DFT results

indium monotelluride (R3m), 2D form, 3 layers / LDA (remark: doubtful) / electron affinity: 4.6 eV
CoRuSi4 (C2/m) / PBEsol / bulk elastic modulus: 193 GPa
gallium nitride / PBE / calculated bandgap energy: 1.7 eV [expt.: band gap = 3.39 eV (300 K)]
Zn2MgO3 (R3) / PBEsol / lattice constant a: 5.631 Å / unit-cell parameter c: 15.52 Å / crystal density: 4.747 g/cm^3 / ⟨dNN⟩: 1.970 Å / average distance between Mg and its 4 nearest neighbours: 1.971 Å
2H-lead iodide (P-3m1) / PBE+D3(BJ) / calculated bandgap energy: 2.2 eV [expt.: band gap = 2.3 eV]
beta-molybdenum trioxide (P2_1/c) / PET-OMat-S (machine-learned potential) / cell volume per atom: 14 Å^3/atom [expt.: MoO3 (Pnma): volume = 12.69 Å³/atom (diffraction)]
lanthanum diiodide (I4/mmm), 2D form, 1 layer / r2SCAN+rVV10 / near-Fermi-level density of states (DOS, window half-width ≈ 0.2 eV): 0.353 states/eV per atom
Zn3Sb2P4 (P-43m) / r2SCAN / E_f: 0.2 eV/atom
GaInS2, neutral vacant Ga site in a sheet, 36-atom cell / PBE+D3 (remark: doubtful: the smearing may have much effect on the result) / calculated maximum gap around the Fermi energy: 1.430 eV
zirconium silicon sulfide (P4/nmm), substitutional Se on the S site, 1 in 8 / MACE-MPA-0 (machine-learned potential) / substitution energy: 0.5 eV
AlGaCoRu (P4mm) / PBE / bulk elastic modulus: 189 GPa
WMoS3Se (Pm), sheet, 2 layers / optB86b-vdW / directionally averaged hole effective mass (harmonic mean): 1.131 mₑ
hafnium titanate (010) (P2_1/m), 7.3 Å film / PBE / ⟨dNN⟩: 1.882 Å / slab thickness between the outermost nuclei: 6.357 Å / shortest interatomic distance d_min: 1.804 Å
CrTiC2 (R-3m) / LDA (remark: doubtful: it includes the strain energy of another functional's geometry) / E_f: -0.4 eV/atom
MnNaH4 (010) (Cmmm), 10.2 Å film / PBEsol / near-Fermi-level density of states (DOS, window half-width ≈ 0.2 eV): 0.224 states/eV per atom / DOS spin polarization near EF: -72.54 % / largest on-site spin moment: 2.817 Bohr magnetons
AgZn2 (P63/mmc), (10-10) surface, 13.1 Å film / PBEsol (remark: doubtful) / near-Fermi-level density of states (DOS, window half-width ≈ 0.2 eV): 0.319 states/eV per atom